{"formula": "Ni6Pd2Sn3Sb", "sg": "Pmm2", "case": "+1% uniaxial strain along [001]", "xc": "HSE06", "DOS within ~0.4 eV of EF [states/eV per atom]": 0.436, "E(ε) − E(0) [meV/atom]": 0.726, "axial stress under uniaxial loading (tensile positive) [GPa]": 1.278}
{"formula": "PbAl2ZrO6", "sg": "R32", "xc": "GW (G0W0@PBE)", "computed lowest direct band-gap energy E_dir [eV]": 4.516}
{"formula": "Cs3Au2I", "sg": "P4/mmm", "xc": "vdW-DF2", "reciprocal of the direction-averaged inverse hole effective mass [m0]": 0.464, "modulus of rigidity (Hill average) [GPa]": 6.92, "Young's modulus (Voigt–Reuss–Hill average) [GPa]": 17.51, "C11 [GPa]": 23.07, "C12 [GPa]": 7.28}
{"formula": "Mn3AuN", "sg": "P-4m2", "case": "+3% biaxial strain in the (110) plane", "xc": "OFR2", "net spin moment [μB per atom]": 0.00}
{"formula": "Mg2GeO4", "sg": "I-42d", "case": "-1.5% biaxial strain in the (001) plane", "xc": "PET-MAD-S 1.6 (machine-learned potential)", "volume [Å^3/atom]": 11.9, "measured": "unstrained Mg2GeO4 (Fd-3m): volume = 10.01 Å³/atom (diffraction)"}
{"formula": "In5GaSe6", "sg": "Cm", "xc": "LDA", "reciprocal of the direction-averaged inverse hole effective mass [m0]": 0.125}
{"formula": "La", "sg": "I4/mmm", "xc": "WC", "DOS within ~0.4 eV of EF [states/eV per atom]": 1.625}
{"formula": "wurtzite MgS", "sg": "P63mc", "case": "started as wurtzite", "xc": "DD-r2SCANH", "computed band gap [eV]": 5.70}
{"formula": "NaLiAgF6", "sg": "P-31c", "xc": "r²SCAN", "remark": "doubtful: the average over energy may be far from the value at the Fermi level itself, and can even change the other way", "DOS within ~0.4 eV of EF [states/eV per atom]": 0.612}
{"formula": "Rb4TaNb3N8", "sg": "P-4", "xc": "r²SCAN", "energy at which optical absorption first reaches 10 per micrometre [eV]": 2.752, "reflectance at 589 nm [%]": 22.48, "real part of the complex refractive index at 589 nm": 2.803, "k (589 nm)": 0.000, "real part of the complex refractive index at 193 nm": 2.202, "k (193 nm)": 1.158}
{"formula": "ZrSeTe", "sg": "I212121", "case": "+0.5% uniaxial strain along [010]", "xc": "PBEsol", "median photon energy of the optical transitions [eV]": 3.209, "E(ε) − E(0) [meV/atom]": 0.043, "axial stress under uniaxial loading (tensile positive) [GPa]": 0.077}
{"formula": "FeMnO3", "sg": "P21/m", "case": "at 12 GPa", "xc": "r²SCAN", "maximum spin magnetic moment on a single atom [μ_B]": 3.743}
{"formula": "FePt2Ga", "sg": "P4/mmm", "xc": "LDA", "remark": "doubtful", "MCA energy (positive for easy-axis anisotropy) [meV/atom]": 0.533, "uniaxial magnetocrystalline anisotropy constant Ku (positive for easy axis) [MJ/m³]": 6.274}
{"formula": "Mg2CdZn2S5", "sg": "I-4m2", "xc": "WC", "remark": "without LO-TO splitting", "maximum zone-center phonon frequency (no LO-TO splitting) [cm⁻¹]": 413}
{"formula": "Cu2GaAlSe4", "sg": "Aem2", "case": "+2.4% biaxial strain in the (001) plane", "xc": "LC-ωPBE", "computed lowest direct band-gap energy E_dir [eV]": 5.515}
{"formula": "Sc2SSe2", "sg": "C2/m", "xc": "PET-MAD-S 1.6 (machine-learned potential)", "modulus of rigidity (Hill average) [GPa]": 39.13, "Young's modulus (Voigt–Reuss–Hill average) [GPa]": 93.80, "polycrystalline Poisson's ratio ν (Hill average)": 0.199, "longitudinal sound velocity vl (polycrystalline) [km s⁻¹]": 5.091, "vt (polycrystal) [km s⁻¹]": 3.122, "Debye temperature from elastic constants [K]": 359.9}
{"formula": "Si2H7NS", "sg": "Cc", "case": "+1.5% biaxial strain in the (001) plane", "xc": "rVV10", "volume [Å^3/atom]": 12.5}
{"formula": "SrLuCuS2Se", "sg": "Cmcm", "xc": "AK13", "computed lowest direct band-gap energy E_dir [eV]": 2.199}
{"formula": "UAg2Si2", "sg": "I4/mmm", "xc": "PBEsol", "C13 [GPa]": 100.7, "C33 [GPa]": 191.6, "C44 [GPa]": 59.24, "maximum spin magnetic moment on a single atom [μ_B]": 2.138, "polycrystalline Poisson's ratio ν (Hill average)": 0.303, "longitudinal sound velocity vl (polycrystalline) [km s⁻¹]": 4.573}
{"formula": "BaMg6Ag4", "sg": "P-6m2", "case": "+2.25% shear strain between [11-20] and [0001]", "xc": "r²SCAN", "DOS within ~0.4 eV of EF [states/eV per atom]": 0.515, "E(ε) − E(0) [meV/atom]": 0.465, "shear stress τ [GPa]": 0.322}
{"formula": "Zr4Pd4In2BiSb", "sg": "I-4", "case": "+0.5% biaxial strain in the (001) plane", "xc": "PBEsol+DMFT", "highest long-lived on-site d-electron moment in the paramagnetic (PM) phase [μ_B]": 0.000, "largest instantaneous d-shell magnetic moment [μ_B]": 0.801}
{"formula": "ZnHfO3", "sg": "R-3", "xc": "PBEsol", "formation enthalpy [eV/atom]": -2.69}
{"formula": "Hf4Co2NiPt", "sg": "Pmm2", "xc": "PET-OMat-S (machine-learned potential)", "formation enthalpy [eV/atom]": -0.61}
{"formula": "Ti2HfMoSe8", "sg": "Cm", "xc": "r2SCAN+rVV10", "formation enthalpy [eV/atom]": -1.05}